* B1 zinc oxide: PBEsol+D3 shear modulus (Hill average) 88.73 GPa, Young's modulus (Hill average) 232.7 GPa, energy relative to the P42/mnm structure -34.75 meV/atom, Poisson's ratio (Hill average) 0.311, longitudinal speed of sound in a polycrystal 6.737 km/s; vs experiment: ZnO (P63mc): Young's modulus = 124 GPa (298 K); ZnO (hexagonal, point group 6mm, P63mc): longitudinal speed of sound = 6400 m/s (single crystal, extensional mode); ZnO (wurtzite, P63mc): Poisson's ratio = 0.353 (single crystal, average computed from measured stiffnesses); ZnO (zincite, P63mc): shear modulus = 44.2 GPa (polycrystal, 298 K, 99% dense, ultrasonic interferometry)
* FeMnNi [I4mm, No. 107]: PET-OMat-S (machine-learned potential) (remark: not the ground state) shear modulus (Hill average) 66.77 GPa, Young's modulus (Hill average) 164.0 GPa, elastic constant C11 239.4 GPa, elastic constant C12 -4.98 GPa, elastic constant C13 65.15 GPa, elastic constant C33 176.2 GPa; vs experiment: FeMnNi (alloy, Fm-3m): shear modulus = 76.1 GPa (293 K)
* ordered Hg0.5Zn0.5S [R3m, No. 160]: MACE-MPA-0+D3(BJ) (machine-learned potential) shear modulus (Hill average) 20.38 GPa, Young's modulus (Hill average) 55.38 GPa, elastic constant C11 95.57 GPa, elastic constant C12 48.01 GPa, elastic constant C13 45.34 GPa, elastic constant C33 121.0 GPa
* ordered AlSb0.75As0.25 [P3m1, No. 156]: PET-MAD-S 1.6 (machine-learned potential) shear modulus (Hill average) 29.70 GPa, Young's modulus (Hill average) 75.52 GPa, elastic constant C11 97.09 GPa, elastic constant C12 37.72 GPa, elastic constant C13 27.40 GPa, elastic constant C33 116.8 GPa
* C3NbTa2 [C2/m, No. 12], C2/m order: PET-OMat-S (machine-learned potential) shear modulus (Hill average) 173.5 GPa, Young's modulus (Hill average) 437.8 GPa, highest zone-centre vibration of the computed cell 654.3 cm⁻¹, energy relative to the Immm order -0.650 meV/atom, Poisson's ratio (Hill average) 0.261, longitudinal speed of sound in a polycrystal 6.685 km/s
* Cu3Au-type Pt3Sn: MACE-MPA-0 (machine-learned potential) shear modulus (Hill average) 49.97 GPa, Young's modulus (Hill average) 138.7 GPa, elastic constant C11 261.6 GPa, elastic constant C12 176.9 GPa, elastic constant C44 55.82 GPa, Poisson's ratio (Hill average) 0.387
* SrSn3 [Pm-3m]: MACE-MPA-0 (machine-learned potential) shear modulus (Hill average) 18.90 GPa, Young's modulus (Hill average) 48.16 GPa, elastic constant C11 53.34 GPa, elastic constant C12 26.57 GPa, elastic constant C44 23.82 GPa, Poisson's ratio (Hill average) 0.274
* ErNi4Re [F-43m, No. 216]: PET-OMat-S (machine-learned potential) shear modulus (Hill average) 44.80 GPa, Young's modulus (Hill average) 123.0 GPa, elastic constant C11 231.3 GPa, elastic constant C12 126.6 GPa, elastic constant C44 40.37 GPa
* MnFe4Co3 [Cmm2]: MACE-MPA-0 (machine-learned potential) shear modulus (Hill average) 77.43 GPa, Young's modulus (Hill average) 202.1 GPa, Poisson's ratio (Hill average) 0.305, longitudinal speed of sound in a polycrystal 5.809 km/s, transverse speed of sound in a polycrystal 3.079 km/s, elastic Debye temperature 453.0 K
* Ca3AlN3 [P4/mmm]: MACE-MPA-0 (machine-learned potential) shear modulus (Hill average) 40.69 GPa, Young's modulus (Hill average) 103.1 GPa, elastic constant C11 154.9 GPa, elastic constant C12 36.67 GPa, elastic constant C13 44.62 GPa, elastic constant C33 108.2 GPa
* CoCuNiPt [P4mm, No. 99]: PET-OMat-S (machine-learned potential) shear modulus (Hill average) 84.70 GPa, Young's modulus (Hill average) 220.6 GPa, elastic constant C11 328.4 GPa, elastic constant C12 102.9 GPa, elastic constant C13 153.0 GPa, elastic constant C33 214.3 GPa
* GeSnO4 [Cmmm]: MACE-MPA-0 (machine-learned potential) shear modulus (Hill average) 103.2 GPa, Young's modulus (Hill average) 262.2 GPa
* C3Si2Ti [I-4m2, No. 119]: PET-OMat-S (machine-learned potential) shear modulus (Hill average) 70.41 GPa, Young's modulus (Hill average) 187.3 GPa, elastic constant C11 380.3 GPa, elastic constant C12 39.59 GPa, elastic constant C13 125.8 GPa, elastic constant C33 312.2 GPa
* AlN3Sc2 [P-3m1, No. 164]: SevenNet-0 (machine-learned potential) shear modulus (Hill average) 105.7 GPa, Young's modulus (Hill average) 276.7 GPa, elastic constant C11 392.1 GPa, elastic constant C12 183.5 GPa, elastic constant C13 148.6 GPa, elastic constant C33 425.0 GPa
* BGaP2 [P3m1, No. 156]: PBEsol shear modulus (Hill average) 73.35 GPa, Young's modulus (Hill average) 180.1 GPa, elastic constant C11 199.1 GPa, elastic constant C12 63.92 GPa, elastic constant C13 42.10 GPa, elastic constant C33 307.9 GPa
* Cu3Ir [Cmmm, No. 65]: MACE-MPA-0 (machine-learned potential) shear modulus (Hill average) 60.08 GPa, Young's modulus (Hill average) 162.1 GPa, Poisson's ratio (Hill average) 0.349, longitudinal speed of sound in a polycrystal 4.554 km/s, transverse speed of sound in a polycrystal 2.193 km/s, elastic Debye temperature 314.4 K
* cubic zinc hexafluorozirconate, on the lattice of NiZrF6: PBE shear modulus (Hill average) 31.11 GPa, Young's modulus (Hill average) 83.75 GPa, elastic constant C11 190.3 GPa, elastic constant C12 40.85 GPa, elastic constant C44 15.68 GPa
* AlBi3Ga2 [P6_3mc, No. 186]: PBE (remark: doubtful) shear modulus (Hill average) 21.27 GPa, Young's modulus (Hill average) 53.50 GPa, elastic constant C11 68.45 GPa, elastic constant C12 26.00 GPa, elastic constant C13 15.97 GPa, elastic constant C33 78.47 GPa
* Ga2Ge2O7 [Fd-3m, No. 227]: MACE-MPA-0 (machine-learned potential) shear modulus (Hill average) 45.40 GPa, Young's modulus (Hill average) 125.5 GPa, elastic constant C11 391.8 GPa, elastic constant C12 71.43 GPa, elastic constant C44 12.23 GPa, Poisson's ratio (Hill average) 0.383
* HfN5Ti3V [Cm, No. 8]: MACE-MPA-0 (machine-learned potential) shear modulus (Hill average) 136.3 GPa, Young's modulus (Hill average) 344.6 GPa, Poisson's ratio (Hill average) 0.265, longitudinal speed of sound in a polycrystal 7.554 km/s, transverse speed of sound in a polycrystal 4.274 km/s, elastic Debye temperature 659.9 K
* ReO3-type tungsten(VI) oxide: PET-OMAD-S (machine-learned potential) shear modulus (Hill average) 125.1 GPa, Young's modulus (Hill average) 318.5 GPa, elastic constant C11 614.5 GPa, elastic constant C12 43.63 GPa, elastic constant C44 66.59 GPa
* BSc3Sn [Pm-3m, No. 221], on the lattice of Sc3BPb: PET-OMAD-S (machine-learned potential) shear modulus (Hill average) 66.20 GPa, Young's modulus (Hill average) 155.1 GPa, elastic constant C11 187.9 GPa, elastic constant C12 23.94 GPa, elastic constant C44 57.36 GPa, Poisson's ratio (Hill average) 0.171
* Mg6Se5Te [P3m1, No. 156]: SevenNet-0 (machine-learned potential) shear modulus (Hill average) 16.90 GPa, Young's modulus (Hill average) 44.82 GPa, elastic constant C11 68.43 GPa, elastic constant C12 34.08 GPa, elastic constant C13 28.08 GPa, elastic constant C33 69.19 GPa
* tungsten diarsenide [P6_3/mmc, No. 194]: MACE-MPA-0 (machine-learned potential) shear modulus (Hill average) 33.99 GPa, Young's modulus (Hill average) 93.05 GPa, elastic constant C11 173.4 GPa, elastic constant C12 43.06 GPa, elastic constant C13 105.9 GPa, elastic constant C33 300.4 GPa
* AlInO3 [Cm, No. 8]: SevenNet-l3i5+D3(BJ) (machine-learned potential) shear modulus (Hill average) 60.69 GPa, Young's modulus (Hill average) 154.4 GPa, Poisson's ratio (Hill average) 0.273, longitudinal speed of sound in a polycrystal 5.870 km/s, transverse speed of sound in a polycrystal 3.283 km/s, elastic Debye temperature 486.4 K
* Co2Fe2Pd [R3m, No. 160]: EAM (force field) shear modulus (Hill average) 49.02 GPa, Young's modulus (Hill average) 132.6 GPa, elastic constant C11 242.7 GPa, elastic constant C12 114.5 GPa, elastic constant C13 91.47 GPa, elastic constant C33 263.5 GPa
* ordered W0.5Mo0.5Se2 [P-6m2, No. 187]: rev-vdW-DF2 shear modulus (Hill average) 36.40 GPa, Young's modulus (Hill average) 87.86 GPa, elastic constant C11 184.0 GPa, elastic constant C12 39.91 GPa, elastic constant C13 11.67 GPa
* ordered Si0.5Ge0.5 [P3m1, No. 156]: GFN1-xTB (tight binding) shear modulus (Hill average) 38.74 GPa, Young's modulus (Hill average) 99.59 GPa, elastic constant C11 135.5 GPa, elastic constant C12 53.88 GPa, elastic constant C13 42.90 GPa
* ordered In0.5Ga0.5Sb [Cc, No. 9]: PET-MAD-S 1.6+D3(BJ) (machine-learned potential) shear modulus (Hill average) 24.42 GPa, Young's modulus (Hill average) 62.30 GPa, highest zone-centre vibration of the computed cell 207.9 cm⁻¹, energy relative to the P3m1 order -3.573 meV/atom
* CrMoN2 [P-3m1, No. 164]: SevenNet-l3i5 (machine-learned potential) shear modulus (Hill average) 117.2 GPa, Young's modulus (Hill average) 308.1 GPa, elastic constant C11 385.2 GPa, elastic constant C12 196.9 GPa, elastic constant C13 179.7 GPa, elastic constant C33 675.1 GPa
* Ge5Si9 [R3m, No. 160]: Tersoff (force field) shear modulus (Hill average) 55.05 GPa, Young's modulus (Hill average) 137.0 GPa, elastic constant C11 172.0 GPa, elastic constant C12 53.69 GPa, elastic constant C13 43.37 GPa, elastic constant C33 180.2 GPa
* CuI4Na3 [P-43m, No. 215]: PBE shear modulus (Hill average) 3.13 GPa, Young's modulus (Hill average) 8.75 GPa, elastic constant C11 17.30 GPa, elastic constant C12 12.93 GPa, elastic constant C44 3.98 GPa